monoclinic Rb2KTlI4 in P2/m, No. 10 | revTPSS (remark: doubtful) | hole effective mass (harmonic mean over directions) 1.708 m0
Ag3AuS2 in R32 | r2SCAN | softest optical mode frequency at q = 0 (negative if unstable) 33.33 cm-1
Ga3BP4 in Amm2 | SG4 (remark: without LO-TO splitting) | highest phonon wavenumber at q = 0 (without LO–TO splitting) 621 cm-1
tetragonal CdZn2S3 in I-4m2, No. 119, +2.25% biaxial strain in the (001) plane, other dimensions held | PBEsol | m_e* 0.14 m0
trigonal HfSn2O6 in P-31m, No. 162 | PET-MAD-S 1.6+D3(BJ) (machine-learned potential) | volume 12 Å^3/atom
SiSeS in P2/m | vdW-DF-C09 | maximum phonon frequency at Γ (simulation cell) 519.7 cm-1 | mixing energy relative to SiS2 and SiSe2 in the P-3m1 structure 17.79 meV/atom
trigonal Ga2AlN3 in P3m1, No. 156, +3% uniaxial strain along [0001], other dimensions held | GLLB-SC | theoretical E_gap 3.4 eV [measured: Ga2AlN3 (alloy, P63mc): band gap = 4.09 eV (film, photoluminescence peak)]
monoclinic BaSr7Ge16 in Pm, No. 6, on the lattice of BaSr7Si16 | r2SCAN | theoretical E_gap 0.4 eV
tetragonal Ti3HfCu2 in P4/mmm, No. 123 | HSE06 | theoretical E_gap 0.0 eV
triclinic K3LuBrCl5 in P1, No. 1 | PBEsol | m_e* 0.44 m0
tetragonal YAu2Sn in I4/mmm, No. 139 | r2SCAN-L | volume 22 Å^3/atom
AuBe in P213 | PBEsol (remark: doubtful: the k-mesh, or the interpolation on it, may be too coarse) | density of states within about 0.2 eV of the Fermi energy 0.233 states/eV per atom
Cr2Ru3Ir3 in Fmmm | PET-OMat-S (machine-learned potential) | incompressibility 257 GPa
monoclinic CdHg3ZnSTe4 in Cm, No. 8 | r2SCAN | volume 32 Å^3/atom
tetragonal CoCuAl in I4mm, No. 107, -1.2% uniaxial strain along [110] | HSE06 | theoretical E_gap 0.0 eV
ErCoZn in Imma | HSE06 (remark: doubtful) | volume 18 Å^3/atom
tetragonal Ag2HgGeTe4 in I-42m, No. 121, +0.5% biaxial strain in the (100) plane | PET-OMat-S+D3(BJ) (machine-learned potential) | softest optical mode frequency at q = 0 (negative if unstable) 15.72 cm-1
CrB-type NiB, -1.5% uniaxial strain along [010] | r2SCAN (remark: without LO-TO splitting) | highest phonon wavenumber at q = 0 (without LO–TO splitting) 801 cm-1
tetragonal In5P2As3 in I-4m2, No. 119 | MACE-MPA-0 (machine-learned potential) | ΔE_f -0.2 eV per atom
tetragonal LaTiAs in P4/nmm, No. 129 | PET-MAD-S 1.6 (machine-learned potential) | arithmetic mean of the Voigt and Reuss shear moduli 32.21 GPa | Young's modulus E in the Hill approximation 82.13 GPa | C11 109.5 GPa | C12 75.02 GPa | C13 36.49 GPa | C33 68.65 GPa
γ′-Ni4N, +2.4% biaxial strain in the (001) plane | CHGNet 0.3.0 (machine-learned potential) | volume 10 Å^3/atom
orthorhombic Al2SSe2 in Imm2, No. 44, on the lattice of Ga2SSe2 | r2SCAN | Al-site bond length averaged over the 4 nearest neighbours 2.367 Å
orthorhombic La3As2Se in Immm, No. 71 | HSE06 | ΔE_f -2.0 eV per atom
rhombohedral Hf2GaC in R-3m, No. 166, -0.75% uniaxial strain along [11-20] | PBEsol | softest optical mode frequency at q = 0 (negative if unstable) 117.2 cm-1